formula, space group, case, theory, remark, result, expt.
CdSnGeZnO4, Pm, +4.5% shear strain between [010] and [001], PBE0+SOC, -, computed energy band gap 2.4 eV, -
ZrSn2S3Se3, P3m1, under biaxial strain of +0.5% in the (0001) plane, r2SCAN+D3(BJ), -, volume per atom 25 Å^3/atom, -
wurtzite beryllia, -, -, revM11, -, computed energy band gap 15.7 eV, band gap 10.6 eV
Cu3AsSe3S, R3m, at 4 GPa, r2SCAN, without LO-TO splitting, top zone-centre optical mode 323 1/cm, -
zincblende zinc telluride, -, uniaxial strain ∥ [001]: +1.2%, PBEsol, -, volume per atom 28 Å^3/atom, unstrained ZnTe (F-43m): volume 28.22 Å³/atom (diffraction)
Ta2MoSi2, P4/mbm, -, r2SCAN+SOC, -, electronic DOS in a window of about ±0.2 eV centered on the Fermi energy 0.517 states/eV per atom, -
aluminum nitride (AlN), Fm-3m, under biaxial strain of +1.2% in the (001) plane, PBEsol, -, volume per atom 8 Å^3/atom, unstrained AlN (P63mc): volume 10.43 Å³/atom (diffraction)
MgY2Cu, P4/mmm, at the lattice parameters of MgY2Ag, HSE06, -, computed energy band gap 0.0 eV, -